- HfTi3Zn2 (P4/mmm): r2SCAN local magnetic moment on Hf 0.04 μ_B
- rhombohedral CdF₁₂Na₆ (No. 148): r2SCAN local magnetic moment on Cd 0.19 μ_B
- hexagonal AmCl₆La (No. 174): r2SCAN+rVV10 local magnetic moment on Am 5.83 μ_B
- LaV2Fe9 (R-3m): r2SCAN local magnetic moment on La -0.28 μ_B, local magnetic moment on V -2.45 μ_B
- monoclinic F₆H₈N₂NaV (No. 12): r2SCAN+U local magnetic moment on V 1.53 μ_B
- Na3YNp2S6 (C2/m): r2SCAN local magnetic moment on Np 3.63 μ_B
- tetragonal Mn₃Ni (No. 123): r2SCAN local magnetic moment on Ni 0.93 μ_B
- tetragonal Co₅CrGa₄ (No. 123): r2SCAN local magnetic moment on Cr 1.75 μ_B
- trigonal F₉Li₂NpTl₃ (No. 164): r2SCAN local magnetic moment on Np 2.57 μ_B
- TlBe2CrF8 (R-3): r2SCAN+U local magnetic moment on Cr 2.42 μ_B
- tetragonal CuFeZn (No. 107): r2SCAN local magnetic moment on Fe 2.90 μ_B, local magnetic moment on Zn -0.05 μ_B
- hexagonal GdSn₆V₆ (No. 191): r2SCAN local magnetic moment on Gd 7.17 μ_B
- tetragonal Fe₅GaZn₂ (No. 139): r2SCAN local magnetic moment on Zn -0.08 μ_B, local magnetic moment on Ga -0.13 μ_B
- Li2CaUCl8 (P-1): r2SCAN+U local magnetic moment on U 1.87 μ_B
- CaMnFeP2 (I-4m2): r2SCAN local magnetic moment on Mn 3.17 μ_B, local magnetic moment on Fe -2.31 μ_B, local magnetic moment on P -0.05 μ_B
- Cr2(PO4)(P2O7) (C2/c): r2SCAN+U local magnetic moment on Cr 2.12 μ_B
- triclinic CrH₂NpO₆ (No. 2): r2SCAN+U local magnetic moment on Cr 2.35 μ_B, local magnetic moment on Np 0.28 μ_B
- orthorhombic Fe₄Ge₄U₃ (No. 71): r2SCAN local magnetic moment on Fe 2.69 μ_B
- FeC6O4Cl2·3H2O (C2/c): r2SCAN+U+rVV10 local magnetic moment on Fe 3.53 μ_B
- rhombohedral Cu₃Ni₂ (No. 166): r2SCAN local magnetic moment on Ni 0.40 μ_B
- tetragonal CuO₄Rh₂: r2SCAN local magnetic moment on Cu 0.43 μ_B, local magnetic moment on Rh 0.13 μ_B, local magnetic moment on O 0.07 μ_B [experiment: ordered moment 0.56 μB (tetragonally distorted spinel, powder, for Cu, 4 K, neutron scattering)]
- tetragonal AmPo₆Tl₉ (No. 87): r2SCAN+rVV10 local magnetic moment on Am 6.42 μ_B
- tetragonal NiPd₉Sn₂ (No. 123): r2SCAN local magnetic moment on Ni 1.28 μ_B
- CaAmV2O8 (I-4m2): r2SCAN local magnetic moment on Am 4.67 μ_B